Calculated properties

CoNi2Cu (space group No. 10) by MACE-MPA-0 (machine-learned potential) → Hill-averaged shear modulus GH 86.94 GPa, Hill Young's modulus EH 226.1 GPa, νH 0.300, longitudinal sound speed in the polycrystalline material 5.852 km/s, speed of sound (shear waves, polycrystal) 3.125 km/s, Debye temperature from elastic wave velocities 464.7 K
Pt2Au2CdGe (space group No. 187) by MACE-MPA-0 (machine-learned potential) → Hill-averaged shear modulus GH 10.63 GPa, Hill Young's modulus EH 31.07 GPa, C11 160.0 GPa, C12 140.7 GPa, C13 105.5 GPa, C33 192.7 GPa
Hg5Se4Te (space group No. 44) by Stillinger-Weber (force field) → Hill-averaged shear modulus GH 17.51 GPa, Hill Young's modulus EH 46.96 GPa, νH 0.341, longitudinal sound speed in the polycrystalline material 2.970 km/s, speed of sound (shear waves, polycrystal) 1.459 km/s, Debye temperature from elastic wave velocities 158.4 K
AgFeGa4Se8 (space group No. 5) by PET-OMat-S (machine-learned potential) → Hill-averaged shear modulus GH 18.48 GPa, Hill Young's modulus EH 46.83 GPa, νH 0.267, longitudinal sound speed in the polycrystalline material 3.399 km/s, speed of sound (shear waves, polycrystal) 1.917 km/s, Debye temperature from elastic wave velocities 216.2 K
Si3GeSn2 (space group No. 44) by GFN1-xTB (tight binding) → Hill-averaged shear modulus GH 24.53 GPa, Hill Young's modulus EH 66.16 GPa, νH 0.349, empirically estimated Vickers hardness 3.703 GPa, longitudinal sound speed in the polycrystalline material 4.966 km/s, speed of sound (shear waves, polycrystal) 2.393 km/s
NaMgP (space group No. 129) by r2SCAN → Hill-averaged shear modulus GH 24.96 GPa, Hill Young's modulus EH 62.19 GPa, C11 93.47 GPa, C12 4.88 GPa, C13 23.42 GPa
ZnSiN2 (space group R-3m), on the lattice of ZnGeN2 by PBEsol → Hill-averaged shear modulus GH 71.34 GPa, Hill Young's modulus EH 185.6 GPa, C11 348.3 GPa, C12 85.27 GPa, C13 43.07 GPa
diamond-cubic Ge by PET-OMAD-S (machine-learned potential) → Hill-averaged shear modulus GH 39.38 GPa, Hill Young's modulus EH 98.08 GPa, C11 102.0 GPa, C12 45.30 GPa, C44 49.06 GPa, νH 0.245; vs experiment: shear modulus = 54.5 GPa (isotropic aggregate from single-crystal elastic constants), Young's modulus = 133 GPa (polycrystal, 298 K), C11 = 128.5 GPa, C12 = 48.23 GPa (single crystal, 298 K), C44 = 68.3 GPa (diamond, 298 K, ultrasound), Poisson's ratio = 0.279